Computed values

Compound; Space group; System; Functional; Result; experimental value
tetragonal CdPt5Sb; #123; Sb-121 Moessbauer spectrometry; r2SCAN; "Sb isomer shift δ (vs. InSb) 2.69 mm/s; Sb Mössbauer quadrupole coupling constant e²qQ 0.87 mm/s; EFG Vzz (Sb) -1.98 ×10²¹ V/m²; electric field gradient asymmetry η at the antimony nucleus 0.00"; -
trigonal Ga2V4CN; #164; -; r2SCAN; "shear modulus 125 GPa; modulus of elasticity in tension 309 GPa; Poisson's ratio ν 0.23; density 6.59 g/cm3; incompressibility K 191 GPa; elastic anisotropy index Aᵁ 0.31"; -
cubic Na4HF3; #221; -; r²SCAN shifted to the HSE06 gap; "refractive index extrapolated to infinite wavelength 1.40; ε∞ 1.96; 589 nm refractive index 1.41; Abbe coefficient 49; E_onset (direct absorption, α = 1/μm) 6.98 eV; calculated absorption threshold measured from the band-gap energy 0.19 eV"; -
trigonal Zn2Au2MgSc; #164; -; r2SCAN; "reflectance at 450 nm 49 %; reflectance at 550 nm 49 %; reflectance at 633 nm 60 %; reflectance at 650 nm 62 %"; -
monoclinic Li2CO3; -; -; r²SCAN shifted to the HSE06 gap; "RI at 589 nm (4° from the c axis) 1.44; refractive index nearly perpendicular to (100) at a wavelength of 589 nm 1.60; refractive index for 589 nm light polarised parallel to the b-axis 1.61"; refractive index 1.43 (monoclinic, at 589 nm, lower of two listed values)
monoclinic Pu3InCs2O12; #12; -; r²SCAN+U; "Pu 6d electron count per atom (filled states) 1.6; centre of gravity of the occupied Pu 6d states with respect to the top of the valence band -3.59 eV; Pu 5f electron count per atom (filled states) 4.7; centre of gravity of the occupied Pu 5f states with respect to the top of the valence band -1.99 eV; O 2p electron count per atom (filled states) 4.5; centre of gravity of the occupied O 2p states with respect to the top of the valence band -2.55 eV"; -
orthorhombic Ga2IrLa6; #38; -; r2SCAN; formation energy per atom -0.54 eV per atom; -
NaFeW2O8; P2/c; -; r²SCAN+U; calculated band-gap energy 2.73 eV; band gap 2.3 eV (powder, optical)
Tl3SbO7; Cmcm; -; r2SCAN; V/N 13.3 Å^3/atom; -
monoclinic FeBa3Ge5O14; #5; -; HSE06; calculated band-gap energy 1.89 eV; -
Mg4In5Ga; P4/mmm; -; r2SCAN; formation energy per atom -0.09 eV per atom; -
tetragonal RhRuY2; #123; -; r2SCAN; "C_abs/V of a small sphere in water (400–700 nm) 21 μm²/μm³; C_abs/V of a small sphere in water (700–1350 nm) 7.0 μm²/μm³"; -
rhombohedral AgBa2P; #160; -; r2SCAN; r2SCAN gap without SOC 0.97 eV; -
hexagonal AlMnEu3S7; #173; -; r2SCAN; "Bader partial charge averaged over Eu sites 1.73 e; Bader partial charge averaged over Mn sites 1.32 e; Bader partial charge averaged over Al sites 2.36 e; Bader partial charge averaged over S sites -1.26 e"; -
TlSbF6; R-3m; -; HSE06; "calculated lowest direct bandgap 5.87 eV; calculated band gap with SOC 5.58 eV; calculated spin-orbit-corrected direct band-gap energy 5.82 eV"; -
orthorhombic HfSc4P5; #71; -; r2SCAN; "unscreened Drude plasma energy 3.66 eV; lowest unscreened intraband plasma energy over electric-field directions 3.10 eV; lowest-energy plasmon 18.20 eV; solar energy absorption of an opaque layer 58 %; VLT (10 nm film) 33 %; hyperbolic bandwidth 0.00 eV"; -